GaAl3P3As in P3m1, (11-20) surface, 5.8 Å film | HISS | computed Eg^dir: 2.195 eV
InSb2Se in P-1, No. 2, (010) slab, 14.0 Å film | DFT-HSE06 | computed Eg^dir: 1.361 eV
Pb3SeTe2 in Immm, No. 71, (001) slab, 13.4 Å film | DFT-HSE06 | computed Eg^dir: 1.031 eV
Tl4InBr5 in I4/m, (110) surface, 22.0 Å film | r²SCAN+SOC | computed Eg^dir: 2.115 eV
Ba3IrC3N3 in P63/m, (0001) surface, 5.7 Å film | DFT-r2SCAN | computed Eg^dir: 0.751 eV
Cd4AsSe2I in I-42m, No. 121 | HISS | computed Eg^dir: 1.542 eV
ordered PbSe0.5Te0.5 in P4/nmm, No. 129, (110) slab, 9.4 Å film | HSE12 | computed Eg^dir: 1.304 eV [measured: bulk PbSe0.5Te0.5 (alloy, Fm-3m): band gap = 0.3 eV (300 K, optical gap)]
ordered Ga0.5Al0.5P0.75As0.25 in P3m1, No. 156, (11-20) slab, 9.7 Å film | DFT (LDA) | computed Eg^dir: 1.647 eV